Li3N (P6/mmm): calculated and measured properties

Volume
- calculated, PBEsol: 10.86 Å³/atom
- calculated, revPBE+D3: 9.99 Å³/atom
- calculated, r2SCAN: 10.88 Å³/atom
- calculated, LDA: 10.29 Å³/atom
- calculated, HSE06: 10.74 Å³/atom
- calculated, PBE: 11.06 Å³/atom
- calculated, AM05: 11.05 Å³/atom
- calculated, rVV10: 11.02 Å³/atom
- calculated, r²SCAN+D4: 10.79 Å³/atom
- calculated, SevenNet-l3i5+D3(BJ) (machine-learned potential): 10.6 Å³/atom
- calculated, PBE0: 10.75 Å³/atom
- calculated, rev-vdW-DF2: 10.97 Å³/atom
- calculated, MACE-MPA-0 (a learned potential that was trained on PBE), at its own relaxed structure and not DFT's: 10.94 Å³/atom
- calculated, PET-OMAD-S+D3(BJ) (machine-learned potential): 10.21 Å³/atom
- expt.: 11.36 Å³/atom (diffraction)

C11
- calculated, PET-OMAD-S+D3(BJ) (machine-learned potential): 143.5 GPa
- calculated, PBE: 125 GPa
- calculated, r2SCAN: 133 GPa
- expt.: 114 GPa (acoustic slopes of measured phonon dispersion curves)

Lattice constant a
- calculated, BEEF-vdW: 3.65 Å
- calculated, HSE06: 3.596 Å
- calculated, r²SCAN+D3: 3.574 Å
- calculated, SCAN: 3.6 Å
- calculated, LDA: 3.543 Å
- calculated, PBEsol: 3.609 Å
- calculated, r²SCAN0: 3.584 Å
- calculated, revPBE: 3.678 Å
- calculated, B3LYP: 3.603 Å
- calculated, optB88-vdW: 3.618 Å
- calculated, r2SCAN: 3.61 Å
- calculated, r²SCAN+D4: 3.601 Å
- calculated, PBE0: 3.596 Å
- calculated, PBE: 3.634 Å
- expt.: 3.677 Å (diffraction)

Band gap
- calculated, GW (G₀W₀@PBEsol): 1.85 eV
- calculated, PBE: 1.06 eV
- calculated, GW (G₀W₀@r²SCAN): 2.30 eV
- calculated, GW (G₀W₀@PBE): 1.75 eV
- calculated, mBJ: 2.37 eV
- calculated, PBEsol: 1.08 eV
- calculated, HSE06: 2.00 eV
- calculated, G₀W₀@PBE, on the r²SCAN structure: 2.08 eV
- calculated, LDA: 1.13 eV
- calculated, PBE0: 2.71 eV
- calculated, RPBE: 0.96 eV
- calculated, rVV10: 1.10 eV
- calculated, r2SCAN: 1.48 eV
- calculated, revPBE+D3: 1.17 eV
- expt.: 2.2 eV (300 K)

C33
- calculated, PBE: 145.6 GPa
- calculated, r2SCAN: 152 GPa
- calculated, PET-OMAD-S+D3(BJ) (machine-learned potential): 148.9 GPa
- expt.: 118 GPa (acoustic slopes of measured phonon dispersion curves)

C12
- calculated, PBE: 31.55 GPa
- calculated, r2SCAN: 30.8 GPa
- calculated, PET-OMAD-S+D3(BJ) (machine-learned potential): 23.14 GPa
- expt.: 38 GPa (acoustic slopes of measured phonon dispersion curves)

Density
- calculated, HSE06: 1.35 g/cm³
- calculated, LDA: 1.41 g/cm³
- calculated, PBEsol: 1.332 g/cm³
- calculated, PBE: 1.308 g/cm³
- calculated, r2SCAN: 1.33 g/cm³
- expt.: 1.27 g/cm³ (hexagonal, 298 K)
- expt.: 1.28 g/cm³
- expt.: 1.3 g/cm³

Formation energy
- calculated, vdW-DF2: -0.61 eV/atom
- calculated, HSE06: -0.376 eV/atom
- calculated, B3LYP: -0.548 eV/atom
- calculated, PBE0: -0.383 eV/atom
- calculated, vdW-DF3-opt2: -0.487 eV/atom
- calculated, AM05: -0.327 eV/atom
- calculated, the RPA on formation and cohesion (on PBE's orbitals): -0.43 eV/atom
- calculated, PBE: -0.378 eV/atom
- calculated, r²SCAN+D3: -0.502 eV/atom
- calculated, rVV10: -0.491 eV/atom
- calculated, LDA: -0.562 eV/atom
- calculated, PBEsol: -0.425 eV/atom
- calculated, PET-OMat-S (machine-learned potential): -0.427 eV/atom
- calculated, r2SCAN: -0.446 eV/atom
- expt.: -165 kJ/mol, or -0.428 eV/atom (formation enthalpy, 298 K)
- expt.: -164.56 kJ/mol, or -0.42639 eV/atom (formation enthalpy, 298 K)
- expt.: -164.6 kJ/mol, or -0.4265 eV/atom (formation enthalpy, 298 K)

Debye temperature
- calculated, PBE: 761.9 K
- calculated, r2SCAN: 781 K
- calculated, PET-OMAD-S+D3(BJ) (machine-learned potential): 800.9 K
- expt.: 670 K (alpha, hexagonal, single crystal, calorimetric, heat-pulse relaxation calorimetry)

Static dielectric constant
- calculated, r2SCAN: 9.818
- calculated, r²SCAN+D4: 9.821
- calculated, LDA: 10.82
- expt.: 6 (along c, infrared reflectivity)
- expt.: 10.5 (in the basal plane, infrared reflectivity)